{"formula": "AuCu3-type YPd3", "xc": "BEEF-vdW", "E_form [eV per atom]": -0.88, "measured": "formation enthalpy = -316 kJ/mol (give or take 0.067, by direct synthesis calorimetry)"}
{"formula": "NdB6", "sg": "Pm-3m", "xc": "r²SCAN0", "remark": "4f levels left out", "theoretical VBM–CBM gap [eV]": 0.00}
{"formula": "Tl6SeI4", "sg": "P4/mnc", "xc": "AM05", "volume [Å^3/atom]": 38.9, "measured": "volume = 37.04 Å³/atom (diffraction)"}
{"formula": "YbAgGe", "sg": "P-62m", "xc": "PBEsol", "bulk modulus B_0 [GPa]": 80}
{"formula": "chalcopyrite AgFeSe2", "xc": "r²SCAN", "unit cell dimension a [Å]": 5.924, "c-axis length [Å]": 10.952}
{"formula": "Zr2InC MAX phase", "sg": "P63/mmc", "xc": "PBEsol, Reuss's bound at 300 K, on the crystal relaxed again in that", "bulk modulus B_0 [GPa]": 124, "measured": "bulk modulus = 127 GPa (211 MAX phase, hexagonal, powder, high-pressure XRD in DAC)"}
{"formula": "Pb2Nb2O3(SeO3)4", "sg": "C2/c", "xc": "SCAN", "E_form [eV per atom]": -1.59}
{"formula": "hcp Gd", "sg": "P63/mmc", "xc": "rev-vdW-DF2", "G_iso [GPa]": 23.1, "isotropic modulus of elasticity E [GPa]": 57.3, "isotropic Poisson ratio ν": 0.239, "c11 [GPa]": 71.5, "c12 [GPa]": 24.6, "c13 [GPa]": 16.1, "measured": "shear modulus = 22.2 GPa (hcp), Young's modulus = 54.6 GPa (single crystal, Hill average of measured single-crystal constants), Poisson's ratio = 0.259 (α, 298 K), C11 = 66.7 GPa (hcp, single crystal, 298 K), C12 = 25.6 GPa (hexagonal, single crystal, 298 K), C13 = 21.3 GPa (α, hcp, single crystal, 298 K, adiabatic)"}
{"formula": "FeGe(OH)6", "sg": "P1", "xc": "PBE0", "E_form [eV per atom]": -1.29}
{"formula": "wolframite-type MgWO4", "sg": "P2/c", "xc": "r²SCANh", "G_iso [GPa]": 68.9, "isotropic modulus of elasticity E [GPa]": 180, "isotropic Poisson ratio ν": 0.304, "c11 [GPa]": 238, "c12 [GPa]": 103, "c13 [GPa]": 105}
{"formula": "La3LuSe6", "sg": "Pnnm", "xc": "LAK", "unit cell dimension a [Å]": 14.987, "length of lattice vector b [Å]": 18.034, "c-axis length [Å]": 4.234, "measured": "a = 14.62, b = 17.574, c = 4.154 Å (193 K, diffraction, on the paper's own axes)"}
{"formula": "KAg2SbS3", "sg": "P-1", "case": "at the r2SCAN geometry", "xc": "G0W0 and the Bethe-Salpeter equation, for the lowest exciton, which may be dark or indirect", "theoretical optical bandgap (E_g^opt) [eV]": 2.48}